Crystal; Symmetry; Case; Functional; Remark; Result; lab value
tetragonal CaAl2Te4; P-42m; -; r2SCAN; doubtful; hole mass (harmonic mean over directions) 0.870 m_e; -
orthorhombic Fr3KBr4; Cmmm; uniaxially strained by -3% along [010]; rSCAN; doubtful; hole mass (harmonic mean over directions) 1.216 m_e; -
Rb3SbF6; R3; -2% biaxial strain in the (0001) plane; PBEsol+D3(BJ); doubtful; hole mass (harmonic mean over directions) 8.454 m_e; -
monoclinic C2H6Mg; P21/c; -; HSE06+D3(BJ); doubtful; hole mass (harmonic mean over directions) 2.014 m_e; -
Ba2BiNbO6; R3; -; mBJ; -; hole mass (harmonic mean over directions) 2.232 m_e; -
rhombohedral BaCaBiBr; R-3m; uniaxially strained by -4.5% along [1-100]; LDA (VWN); -; hole mass (harmonic mean over directions) 1.092 m_e; -
hexagonal WSe2; P-6m2; shear strain of +5.4% between the [11-20] and [1-100] directions; GFN1-xTB (tight binding); -; "hole mass (harmonic mean over directions) 0.925 m_e; energy relative to the unstrained cell 13.58 meV/atom; shear stress 4.139 GPa"; WSe2 (2H (Bernal-stacked) bilayer, P63/mmc): hole mass = 0.38 m_e (few layers, 2 layers, scanning SET compressibility)
TiPt2S6; R-3; at 3 GPa; r2SCAN+D3(BJ); -; hole mass (harmonic mean over directions) 0.650 m_e; -
cubic PbHg3S4; P-43m; -; TASK; -; hole mass (harmonic mean over directions) 1.476 m_e; -
rhombohedral MgAlGaHfO6; R3; -; WC; doubtful; hole mass (harmonic mean over directions) 1.874 m_e; -
orthorhombic SrCaTiO4; Cmcm; in the SrCaGeO4 lattice; PBEsol; doubtful; hole mass (harmonic mean over directions) 1.335 m_e; -
AlSbSe; P21/m; on the lattice of AlAsSe; M11-L; doubtful; hole mass (harmonic mean over directions) 0.469 m_e; -
orthorhombic Ge2N2O; Cmc21; shear strain of +1.12% between the [100] and [010] directions; PBEsol; -; "hole mass (harmonic mean over directions) 1.468 m_e; energy relative to the unstrained cell 0.229 meV/atom; shear stress 0.455 GPa"; -
C4S6; P21/c; at 6 GPa; rVV10; -; hole mass (harmonic mean over directions) 0.821 m_e; -
triclinic C7H5Br2NO2; P-1; -; PBEsol+D3; -; hole mass (harmonic mean over directions) 3.203 m_e; -
rhombohedral Hf3Zr2O10; R-3m; -; PBEsol; -; hole mass (harmonic mean over directions) 0.706 m_e; -
C8H6I4; P-1; at 3 GPa; SCAN; -; hole mass (harmonic mean over directions) 0.858 m_e; -
trigonal SiSe2; P-3m1; -; r2SCAN+rVV10; -; hole mass (harmonic mean over directions) 0.367 m_e; -
3R-MoSe2; R3m; uniaxially strained by +2% along [0001], zero transverse strain; LDA; -; hole mass (harmonic mean over directions) 1.087 m_e; MoSe2 (phase not stated): hole mass = 0.67 m_e (monolayer, spin-resolved, lighter of two spin-split valence bands)
C4H5BrClN3; P-1; +1.5% biaxial strain in the (001) plane; r2SCAN+rVV10; doubtful; hole mass (harmonic mean over directions) 1.715 m_e; -
monoclinic C7H10O5; P21; under an applied pressure of 6 GPa; HSE06+D3(BJ); doubtful; hole mass (harmonic mean over directions) 5.529 m_e; -
tetragonal CuAl3As2Se2; P-4m2; -; SCAN+rVV10; -; hole mass (harmonic mean over directions) 0.465 m_e; -
monoclinic TlSeO2F; P21/m; in the KSeO2F lattice; r2SCAN; -; hole mass (harmonic mean over directions) 1.606 m_e; -
cubic K2TeBr6; Fm-3m; uniaxially strained by -2% along [001]; PBEsol; -; "hole mass (harmonic mean over directions) 1.234 m_e; energy relative to the unstrained cell 0.520 meV/atom; uniaxial stress, positive in tension -0.239 GPa"; -
MgCu2SiS2Se2; C2; -; r2SCAN; -; "hole mass (harmonic mean over directions) 0.607 m_e; shear modulus (Hill average) 29.27 GPa; Young's modulus (Hill average) 77.53 GPa; Poisson's ratio (Hill average) 0.325; longitudinal speed of sound in a polycrystal 5.219 km/s"; -
monoclinic Tl2Ti2O7; C2/m; -; r2SCAN; -; hole mass (harmonic mean over directions) 1.414 m_e; -
C3H20N4O10; Fmm2; -; rVV10; doubtful; hole mass (harmonic mean over directions) 6.424 m_e; -
rhombohedral RbBrF2; R-3m; -; r2SCAN; -; "hole mass (harmonic mean over directions) 2.845 m_e; elastic constant C11 23.83 GPa; elastic constant C12 13.84 GPa; elastic constant C13 14.30 GPa; elastic constant C33 20.14 GPa"; -
trigonal Na2LiRhH6; P-3m1; -; LDA; -; "hole mass (harmonic mean over directions) 1.114 m_e; shear modulus (Hill average) 15.09 GPa; Young's modulus (Hill average) 36.54 GPa; elastic constant C11 55.82 GPa; elastic constant C12 11.57 GPa"; -
tetragonal BaSrCa2Bi2O; I4mm; in the BaSrCa2Sb2O lattice; r2SCAN; -; hole mass (harmonic mean over directions) 0.221 m_e; -
tetragonal FrMnSb; P4/nmm; -; PBEsol; -; "hole mass (harmonic mean over directions) 0.779 m_e; shear modulus (Hill average) 11.61 GPa; Young's modulus (Hill average) 27.54 GPa; largest spin moment on one atom 3.762 μB; magnetocrystalline anisotropy (positive for an easy axis) 0.216 meV/atom"; -
C3H12AlN; R3m; +3.6% biaxial strain in the (11-20) plane, other dimensions held; LDA; doubtful; hole mass (harmonic mean over directions) 3.220 m_e; -